Simulation summary

At the SOGGA level, the (10-10) facet of Bi2PdY6 (space group P-62m, No. 189) (21.7 Å film) shows a workfunction of 3.04 eV.
At the r2SCAN+rVV10 level, the (001) surface of Zr3CoGe2 (space group Pnma) (15.6 Å film) shows a workfunction of 4.13 eV.
At the PBEsol level, a (001) film of AgFe2S3 (about 11 Å thick, with Se for the outermost S) (remark: doubtful) shows a workfunction of 5.08 eV.
According to HSE06, the (11-20) surface of BaNiCu2 (space group R3m) (6.3 Å film) has a workfunction of 2.85 eV.
At the PBEsol level, the (11-20) surface of AuInBi (space group P3m1) (4.7 Å film) shows a workfunction of 4.04 eV.
According to LDA, the (010) facet of Ge2PdSr2 (space group C2/m, No. 12) (6.6 Å film) has a workfunction of 2.95 eV.
At the vdW-DF3-opt2 level, the (101) facet of Al2CaZn4 (space group I4/mmm, No. 139) (8.2 Å film) shows a workfunction of 4.55 eV.
At the PBEsol level, the (11-20) facet of MnSe (space group P6_3/mmc, No. 194) (7.5 Å film) (remark: not the ground state) shows a workfunction of 4.61 eV.
At the r2SCAN+SOC level, Cl substituting for F (Cl_F) in a sheet of FTi (1 in 18) shows a workfunction of 4.09 eV.
At the HSE06 level, the (11-20) facet of N4TiVZr2 (space group R3m, No. 160) (7.7 Å film) shows a workfunction of 2.84 eV.
According to r2SCAN, a (11-20) film of GaTiZn (about 8 Å thick, with In for the outermost Ga) has a workfunction of 4.59 eV.
At the MS1 level, the (100) surface of TiCrN (space group P4/nmm) (4.4 Å film) (remark: doubtful) shows a workfunction of 3.59 eV.
At the PBEsol level, the (10-10) facet of B4W (space group P6_3/mmc, No. 194) (10.2 Å film) shows a workfunction of 5.42 eV.
At the HSE06 level, the (110) surface of La2InGa (space group Fm-3m) (13.5 Å film) shows a workfunction of 3.17 eV.
At the r2SCAN+SOC level, the (110) facet of AuCu (space group Pm-3m, No. 221) (8.6 Å film) shows a workfunction of 5.00 eV.
According to r2SCAN, the (001) facet of SiZr8 (space group I4/mmm, No. 139) (6.3 Å film) has a workfunction of 3.63 eV.
According to rMS-RPBEl, a sheet of monoclinic Te2V (2 layers) (remark: doubtful) has a workfunction of 4.64 eV. As measured, Te2V (P-3m1) has a work function of 4.7 eV (film, 1 layer, (001) face, 300 K, synchrotron photoemission).
According to r2SCAN, the (10-10) facet of In3RhSn2Sr3 (space group P-62m, No. 189) (6.7 Å film) has a workfunction of 3.42 eV.
At the HSE06 level, the (100) facet of AuNb4 (space group C2/m, No. 12) (13.4 Å film) shows a workfunction of 3.46 eV.
At the PBEsol level, the (10-10) facet of Ag2Mg6Pt (space group P-3m1, No. 164) (4.1 Å film) (remark: doubtful) shows a workfunction of 3.41 eV.
According to r2SCAN, a (100) film of AlAu2LaZn (about 8 Å thick, with Ga for the outermost Al) has a workfunction of 3.72 eV.
At the r2SCAN+SOC level, the (010) facet of F6GaPd (space group P-1, No. 2) (3.7 Å film) shows a workfunction of 9.76 eV.
According to r2SCAN, the (001) surface of YScAs (space group P4/nmm) (15.5 Å film) has a workfunction of 2.49 eV.
According to HSE06, a (10-11) film of CoPt4 (about 7 Å thick ({733} on the underlying cubic axes)) (remark: doubtful) has a workfunction of 5.35 eV.